Simulation summary

When Ti2Zr2MoC5 in R3m is calculated with r²SCAN, the theoretical electronic band gap is 0.0 eV.
When TaNbTiSi6 in P2 is calculated with r²SCAN, the theoretical electronic band gap is 0.0 eV.
We ran AM05 on orthorhombic NbO$_{5}$Ta in #26 ([010] axis strained uniaxially by -1.5%) and found that its theoretical electronic band gap is 2.5 eV.
When YGa5N6 in P-3m1 is calculated with HSE, the theoretical electronic band gap is 1.7 eV.
When a sheet of BiSbSnTe$_{4}$ (+1% in-plane uniaxial strain perpendicular to the shortest lattice vector) is calculated with LAK, the theoretical electronic band gap is 0.9 eV.
When In0.5Ga0.5N (alloy, wurtzite, P63mc) is measured, the band gap is 1.75 eV (film, 295 K, optical absorption). When tetragonal GaInN$_{2}$ in #115 (+3.6% shear deformation between [110] and [001]) is calculated with HSE06@PBE, the theoretical electronic band gap is 1.3 eV.
When tetragonal AgCsF$_{2}$ in #123 is calculated with HSEsol, the theoretical electronic band gap is 3.3 eV.
We ran r²SCAN on orthorhombic HfO$_{8}$TiW$_{2}$ in #35 (-0.75% (001) biaxial strain) and found that its theoretical electronic band gap is 0.0 eV.
When hexagonal Al$_{5}$Hg in #187 (using the HgGa$_{5}$ cell parameters) is calculated with r²SCAN, the theoretical electronic band gap is 0.0 eV.
We ran GGA-PBE on tetragonal LuPtTaZn in #99 (using the ScTaPtZn cell parameters) and found that its theoretical electronic band gap is 0.0 eV.
We ran GGA-PBEsol on a sheet of Cl$_{2}$NiO$_{8}$ (biaxial in-plane strain ε = +0.5%) and found that its theoretical electronic band gap is 1.4 eV.
We ran HSE on trigonal Cd$_{3}$Mg$_{2}$SSe$_{5}$Zn in #156 and found that its theoretical electronic band gap is 1.9 eV.
We ran PBE+D3 on hexagonal GaHgTe$_{2}$ in #187 (using the InGaTe$_{2}$ cell parameters) and found that its theoretical electronic band gap is 0.0 eV.
Experimentally, AsGa (F-43m) has a band gap of 1.43 eV (zincblende). When zinc blende AsGa is calculated with PW91, the theoretical electronic band gap is 0.0 eV.
We ran HSE06@PBE on tetragonal Ge$_{2}$N$_{4}$Si in #122 ((001) biaxial strain, ε$_{∥}$ = +2%, ε$_{⊥}$ = 0) and found that its theoretical electronic band gap is 3.6 eV.
We ran GGA-PBE on rhombohedral Ge$_{3}$Pd$_{4}$Si in #146 and found that its theoretical electronic band gap is 0.0 eV.